Simulation summary

When Br4C6O6Ru2 (C2/m) (at 2 GPa) is calculated with PET-OMat-S+D3(BJ) (machine-learned potential), the volume is 18 Å³ per atom.
We ran PBEsol on CaLa2NSn (P4/mmm) and found that its volume is 25 Å³ per atom.
We ran HSE06 on AuNd2Si2Zn (P-6m2) and found that its volume is 23 Å³ per atom.
We ran r2SCAN on HfMg2Pt4ScSr2 (C222) and found that its volume is 22 Å³ per atom.
When CuSc3Si2Zn3 (P-62m) is calculated with r2SCAN, the volume is 16 Å³ per atom.
When N3TaV2 (P31m) is calculated with PET-OMAD-S (machine-learned potential), the volume is 11 Å³ per atom.
When 2H-tantalum diselenide is calculated with r2SCAN+D3(BJ)-ATM, the volume is 23 Å³ per atom. In the lab, TaSe2 (P63/mmc) shows a volume of 21.58 Å³/atom (diffraction).
When In2Al3N5 (R-3m) (at 7.5 GPa) is calculated with r2SCAN, the volume is 10 Å³ per atom.
We ran LDA on K3Na2RbSb2 (P3m1) and found that its volume is 35 Å³ per atom.
When AsCo5 (Cmmm) is calculated with HSE06 (remark: doubtful: the cell isn't fully relaxed), the volume is 13 Å³ per atom.
We ran r2SCAN+rVV10 on HgI4Li2 (I-42m) (at 0.5 GPa) and found that its volume is 34 Å³ per atom.
When Cs2GeF2Cl4 (I4/mmm) (at 1 GPa) is calculated with r2SCAN, the volume is 26 Å³ per atom.